First-principles data

* Bi₄PO₄Cl in C2/m, (010) slab, 3.9 Å thick: WC electron affinity 3.4 eV
* YBr3 in C2/m, sheet, 3 layers: DFT-LDA calculated band gap 3.5 eV
* LaScH4 in R-3m, (11-20) surface, 3.7 Å film: GGA-PBE distance between the film's outermost nuclei 2.037 Å, shortest distance between two atoms 2.026 Å
* α-titanium trichloride in R3̄, neutral Hᵢ center, Ti-rich limit, 32-atom supercell: PBE+D3(BJ) defect formation energy 0.5 eV
* hafnium titanate (HfTiO₄) in C2/m: GGA-PBE calculated band gap 2.8 eV; vs experiment: HfTiO4 (orthorhombic, Pbcn): optical gap 3.42 eV (film, annealed, indirect allowed transition, XPS Hf:Ti 0.38:0.62, optical absorption)
* In₂TeSe, two-dimensional (2D) nanosheet: WC (remark: doubtful) electron affinity 4.3 eV
* NbMoS4 in P-3m1, As substituting for S (site 4 of 4), 4.17% As: GFN1-xTB (tight binding) density of states within about 0.4 eV of the Fermi level 0.620 states/eV per atom
* Sn₇GeSi₄C₄ in Cm: r²SCAN energy of formation 0.3 eV/atom
* Cd₅HgS₂Se₄ in P3m1, neutral Vac_S center (next to 4 Cd), 36-atom supercell: GGA-PBE calculated widest gap near the Fermi level 0.391 eV, calculated gap between filled and empty levels 0.391 eV
* BaTaS₃ in P6₃/mmc, neutral Vac_Ta center, 30-atom supercell: GGA-PBE (remark: doubtful) density of states within about 0.4 eV of the Fermi level 0.105 states/eV per atom
* B1 lithium chloride, (001) slab, 15.4 Å thick: GGA-PBEsol surface energy 0.2 J/m2
* CaAgAs in P6̄2m: PET-MAD-S 1.6 (machine-learned potential) highest zone-centre vibration of the computed cell 238.6 cm⁻¹
* zinc-blende InP in F-43m: Vashishta (force field) volume 25 Å³/atom; vs experiment: volume 25.03 Å³/atom (diffraction)
* SnPtS₂Se₂ in C2/m, two-dimensional (2D) nanosheet, 3 ML: DFT-LDA (remark: doubtful) mean electron mass 0.50 m_e
* Ta2O5 in Pmmn, (010) surface, 19.5 Å film: PBE0@PBE calculated smallest direct gap 4.542 eV; vs experiment: bulk Ta2O5 (Amm2): band gap 4.0 eV (powder, diffuse reflectance)
* NiO₈Cl₂ in R3̄, two-dimensional (2D) nanosheet, 1-layer: rev-vdW-DF2 ionization energy 8.1 eV
* tungsten (W): r²SCAN volume 16 Å³/atom; vs experiment: volume 15.85 Å³/atom (diffraction)
* NaLuS2 in R-3m, (11-20) surface, 7.7 Å film: GGA-PBEsol surface energy 0.9 J/m2
* ZrSn₃S₈ in P2/m, two-dimensional (2D) nanosheet, 1-layer: HSE06@PBE ionization energy 7.2 eV
* Ge₃Si in P4̄m2, neutral Vac_Ge center (next to 2 Ge and 2 Si), 32-atom supercell: revPBE (remark: doubtful) net spin moment of the cell 0.370 μB, largest spin moment on one atom 0.056 μB
* WC-type MoN in P-6m2, (11-20) surface, 5.7 Å film: PW91 (remark: doubtful: it includes the strain energy of another functional's geometry) surface energy 1.8 J/m2
* hexagonal close-packed rhodium, neutral Hᵢ center, relative to the pure elements, supercell of 36 atoms: PET-MAD-S 1.6 (machine-learned potential) defect formation energy 0.3 eV
* IrCo₃Si₄ in R3, neutral Si_Ir center, 32-atom supercell: GGA-PBE (remark: doubtful: the moment doesn't fit the electron count, so bands are partly filled on this k-mesh) net spin moment of the cell 0.691 μB, largest spin moment on one atom 0.064 μB
* Sb₃AsSe₃ in R3m, neutral Vac_As center, 28-atom supercell: r²SCAN calculated widest gap near the Fermi level 0.489 eV, calculated gap between filled and empty levels 0.000 eV